Calculated properties

DD-r2SCANH with spin-orbit coupling run on orthorhombic Na2AuAs in Cmcm, No. 63 finished: theoretical band gap = 0.6 eV
r²SCAN run on RbBe2(BO3)F2 in R32 finished: theoretical band gap = 6.8 eV; vs experiment: optical gap 8.18 eV (UV absorption edge)
r2SCAN+rVV10 run on monoclinic ZrSe2S in P21/m, No. 11 finished: theoretical band gap = 0.8 eV
HSE06 run on rhombohedral K3SbSe3S in R3c, No. 161 finished: theoretical band gap = 2.6 eV
HSE06 run on monoclinic TiSnO4 in C2/m, No. 12 finished: theoretical band gap = 4.7 eV
PBEsol run on tetragonal KCu2Te2 in I4/mmm, No. 139 finished: theoretical band gap = 0.0 eV
HSE06 run on triclinic Hg2TaOF5 in P1, No. 1 finished: theoretical band gap = 4.2 eV
r²SCAN run on trigonal Pd2CuAl3 in P-3m1, No. 164 finished: theoretical band gap = 0.0 eV
HSE06 run on orthorhombic BaCaCdBiAs in Cmc21, No. 36 finished: theoretical band gap = 0.8 eV
G0W0 with spin-orbit coupling run on monoclinic Te3Cl2 in P21/c, No. 14 finished: theoretical band gap = 2.0 eV; vs experiment: band gap 1.35 eV (single crystal, electrical conductivity vs temperature)
r²SCAN run on tetragonal CsPt2P2 in I4/mmm, No. 139 finished: theoretical band gap = 0.0 eV
DD-r2SCANH with spin-orbit coupling run on orthorhombic Rb2CuTaS4 in Fddd, No. 70 finished: theoretical band gap = 4.3 eV
DD-RSH-CAM with spin-orbit coupling run on orthorhombic ordered ZnGe0.5Si0.5As2 in P2221, No. 17 finished: theoretical band gap = 1.5 eV
r²SCAN run on tetragonal Mg2Cd in I41/amd, No. 141 finished: theoretical band gap = 0.0 eV
r2SCAN+rVV10 run on monoclinic MoTcTe2 in Pm, No. 6 finished: theoretical band gap = 0.0 eV
HSE06 run on KNaBiSbSe4 in C2 finished: theoretical band gap = 1.5 eV
r²SCAN run on Sr3GeN in Pnma finished: theoretical band gap = 0.0 eV
HSE06 run on tetragonal KGa3 in I-4m2, No. 119 finished: theoretical band gap = 0.6 eV
r²SCAN run on orthorhombic Th2RuZn in Amm2, No. 38 finished: theoretical band gap = 0.0 eV
HSE06 run on Sr2BiTaO6 in P21/c finished: theoretical band gap = 3.5 eV
HSE06 run on monoclinic ordered GaGe0.5Si0.5S in P21/m, No. 11 finished: theoretical band gap = 1.2 eV
r²SCAN run on orthorhombic Th3CSb in Cmcm, No. 63 finished: theoretical band gap = 0.0 eV
HSE06 run on LiBeN in P4/nmm finished: theoretical band gap = 5.0 eV
r²SCAN run on orthorhombic Ti2SnSb3 in Fmm2, No. 42 finished: theoretical band gap = 0.0 eV